Computed values

tetragonal NbZr₃O₈ [P4̄m2, tetragonal] was studied in DFT-PBE (remark: doubtful), where its density of states within about 0.4 eV of the Fermi level equals 0.252 states/eV per atom.
L10 PtMn (uniaxial strain ∥ [001]: +3%) was studied in DFT-r2SCAN (remark: doubtful: the run may have ended in a false, metastable or unconverged electronic or spin state), where its density of states within about 0.4 eV of the Fermi level equals 0.385 states/eV per atom and its largest spin moment on one atom equals 3.896 μB. In experiments on unstrained PtMn (P4/mmm), the ordered moment is 4.3 μB (for Mn, neutron diffraction).
Within MACE-MPA-0 (machine-learned potential), cubic Sr₂PbNbO₆ [Fm3̄m, cubic] (remark: without LO-TO splitting) is found to have a top optical phonon of 691 cm⁻¹.
cubic LiBaLuTeO₆ [F4̄3m, cubic] was studied in DFT-r2SCAN, where its lowest optical phonon at the zone centre (negative if imaginary) equals -279.7 cm⁻¹.
Within DFT-r2SCAN, tetragonal RuNiSi₄ [P4/mmm, tetragonal] is found to have a density of states within about 0.2 eV of the Fermi level of 0.329 states/eV per atom.
Within MEAM (force field), cubic FeCoMn₂ [F4̄3m, cubic] ((111) biaxial strain, ε = -1%) is found to have an energy relative to the unstrained cell of 2.546 meV/atom and a mean in-plane stress, positive in tension of -3.541 GPa.
Mg5ZnO6 [P31m] was studied in rigid-ion Morse (force field), where its volume equals 12.0 Å³ per atom.
tetragonal ordered Sc₀.₅Al₀.₅N [P4/mmm, tetragonal] was studied in DFT (LDA), where its volume equals 9.7 Å³ per atom.
WC-type HfN was studied in DFT-PBE (remark: doubtful), where its mean Fermi velocity equals 3.136 10⁵ m/s.
tetragonal HgCd₂SeTe₂ [I4̄m2, tetragonal] was studied in HSE03, where its calculated smallest direct gap equals 0.489 eV.
hexagonal Ni₆TaGeSi [P6̄, hexagonal] was studied in DFT-r2SCAN, where its density of states within about 0.2 eV of the Fermi level equals 0.425 states/eV per atom.
orthorhombic SrPbHf₂O₆ [Pmm2, orthorhombic] ((001) biaxial strain, ε = -3%) was studied in DFT (LDA), where its calculated band gap equals 3.56 eV.
Within LAK, orthorhombic HfTi₂SiO₈ [Pmmm, orthorhombic] (at 2.5 GPa) is found to have a volume of 10.5 Å³ per atom.
monoclinic MgBi₂SnO₆ [Cm, monoclinic] was studied in DFT-PBE, where its hole mass (harmonic mean over directions) equals 1.596 m_e.
Within DFT (LDA), Sc4InGaN6 [C2/m] is found to have a mean electron mass of 0.41 electron masses.
Within GFN1-xTB (tight binding), orthorhombic ordered Ge₀.₀₆₂₅Si₀.₉₃₇₅ [Amm2, orthorhombic] ((010) biaxial strain, ε = -2.4%) is found to have an energy relative to the unstrained cell of 13.85 meV/atom and a mean in-plane stress, positive in tension of -4.232 GPa.
HfZrN2 [P4/mmm] was studied in PET-OMAD-S (machine-learned potential), where its lowest optical phonon at the zone centre (negative if imaginary) equals 171.8 cm⁻¹.
Within mBJ, NaLaZr2O6 [I-42m] is found to have a hole mass (harmonic mean over directions) of 1.596 m_e.
PtAgSn2 [P-3m1] was studied in PET-OMat-S (machine-learned potential), where its lowest optical phonon at the zone centre (negative if imaginary) equals 60.66 cm⁻¹.
Li [Fm-3m] was studied in PW91, where its volume equals 20.3 Å³ per atom. In experiments on it, the volume is 21.35 Å³/atom (diffraction).
Within GW (G0W0@LDA), cubic SrZrO₃ is found to have a calculated band gap of 5.18 eV.
Within DFT-PBEsol, HfNbTi2O8 [Cmmm] is found to have a volume of 11.2 Å³ per atom.
Within DFT-PBEsol, cubic LiIn [Fd3̄m, cubic] (remark: doubtful: it includes the strain energy of another functional's geometry) is found to have an energy of formation of -0.30 eV per atom.
Within PBE+D3(BJ), hexagonal VMoS₂Se₂ [P6̄m2, hexagonal] (at 4.5 GPa) is found to have a density of states within about 0.2 eV of the Fermi level of 0.303 states/eV per atom, a spin polarisation near the Fermi level of -9.28 % and a largest spin moment on one atom of 0.690 μB.
tausonite (SrTiO₃) was studied in GLLB-SC, where its calculated smallest direct gap equals 4.243 eV. Experimentally, it has a smallest direct gap of 3.74 eV (photoelectrolysis quantum efficiency).
Within DFT-r2SCAN, orthorhombic PdPtSn₈ [C222, orthorhombic] (uniaxial strain ∥ [100]: +3%) is found to have a lattice constant a of 6.667 Å, a lattice constant b of 11.53 Å, a lattice constant c of 6.348 Å, a density of 8.513 g/cm³, a mean distance to the nearest neighbour of 2.820 Å and a shortest distance from Pd to its first shell of neighbours of 2.821 Å.
Within DFT-PBE, MnCoB2 [Pmn21] is found to have a longest distance from Mn to its first shell of neighbours of 2.198 Å.
zinc-blende InP [F-43m] (+1% biaxial strain in the (001) plane, other dimensions held) was studied in DFT-HSE06, where its calculated smallest direct gap equals 0.889 eV. As measured, unstrained InP (cubic, F-43m) has a band gap of 1.34 eV (293 K).
Within DFT-r2SCAN, monoclinic Y₃Sc₂AlN₆ [P2/m, monoclinic] is found to have a hole mass (harmonic mean over directions) of 0.397 m_e.
Within WC, tetragonal Cr₄MnFeB₄ [P4/m, tetragonal] is found to have a calculated band gap of 0.00 eV.
trigonal Sb₂AlP₂As [P3m1, trigonal] was studied in GW (G0W0@PBE), where its calculated band gap equals 0.85 eV.
Within DFT-PBEsol, tetragonal BaSrHfSnO₆ [P4₂/mmc, tetragonal] ((001) biaxial strain, ε = -4.5%) (remark: doubtful) is found to have a hole mass (harmonic mean over directions) of 1.134 m_e.